Calculated properties

Sr4PdSe3 in Pm-3m, No. 221 was studied in r²SCAN+rVV10, where its atomic volume equals 30.2 A^3/atom. ZrCuGe in Pnma, No. 62 was studied in DFT (r2SCAN), where its bulk modulus equals 145 GPa. Within DFT (r2SCAN), OsBeSi in P3112, No. 151 is found to have a bulk modulus of 259 GPa. Ba3Y2F12 in P4/mbm, No. 127 was studied in DFT (r2SCAN), where its bulk modulus equals 61 GPa. Within DFT (r2SCAN), Fe7Al3B8 in P6/mmm, No. 191 is found to have a max. atomic moment of 1.89 μB, a volume magnetization μ_0M of 0.85 T, a spin polarization ratio at the Fermi energy (absolute value) of 35 % and a FM stabilisation energy against the most favourable competing order of 46 meV per magnetic atom. orthorhombic YMnO3 in Pnma, No. 62 was studied in r²SCAN+U, where its atomic volume equals 11.4 A^3/atom. As measured, YMnO3 (P63cm) has a volume of 12.37 Å³/atom (180 K, diffraction). Within DFT (r2SCAN), Zr15Ni16Sn14Sb2 in Cm, No. 8 is found to have a computed band gap of 0.00 eV. NaPd3Ge2 in Imma, No. 74 was studied in DFT (r2SCAN), where its atomic volume equals 17.6 A^3/atom. Be2SnGe2As2Te in P-4m2, No. 115 was studied in DFT (r2SCAN), where its heat of formation equals -0.17 eV atom⁻¹. Within r²SCAN+rVV10, NaAlO2 in Pnma, No. 62 is found to have a computed band gap of 4.28 eV. Within DFT (r2SCAN), MoSeS in Pnnm is found to have an atomic volume of 20.4 A^3/atom. Within HSEsol, SiAs2O5 in Pbcm, No. 57 is found to have an atomic volume of 16.1 A^3/atom. Within DFT-LDA, Ni4GaSi7 in P-43m, No. 215 is found to have a shear modulus of 68 GPa and a Young's modulus E of 180 GPa. PtSbAs in Pca21, No. 29 was studied in r²SCAN+rVV10, where its density ρ equals 10.71 g/cm3, its formation energy with respect to competing phases equals 23 meV/atom and its atomisation energy per atom equals 4.53 eV atom⁻¹. MgZnO2 in Pna21, No. 33 was studied in hybrid DFT (HSE06), where its computed band gap equals 3.89 eV. In experiments on Mg0.5Zn0.5O (alloy), the band gap is 4.5 eV (film). Within DFT (r2SCAN), ScZrC in Imma, No. 74 is found to have an atomic volume of 17.4 A^3/atom. Sb2Te3 in P-3c1, No. 165 was studied in r²SCAN+D4, where its magnetic moment equals 0.00 μB/atom. Within DFT (r2SCAN), Ba3Cu2In2O5Se2 in I4/mmm, No. 139 is found to have a shear modulus of 36 GPa and a Young's modulus E of 95 GPa. CaCd2BeTe4 in I-4, No. 82 was studied in r²SCAN+rVV10, where its magnetic moment equals 0.00 μB/atom. Within hybrid DFT (HSE06), K2PdS in Cmcm, No. 63 is found to have a heat of formation of -0.87 eV atom⁻¹. MoSeCl in F-43m was studied in hybrid DFT (HSE06), where its computed band gap equals 1.70 eV. Within DFT (r2SCAN), InRe3N6 in P63/mcm is found to have a heat of formation of -0.15 eV atom⁻¹. A (121) slab of Rh4AgIn5 in P4/m, No. 83 was studied in r²SCAN+rVV10, where its WF equals 4.69 eV. Within r²SCAN+rVV10, K3As2 in P21 is found to have a magnetic moment of 0.00 μB/atom.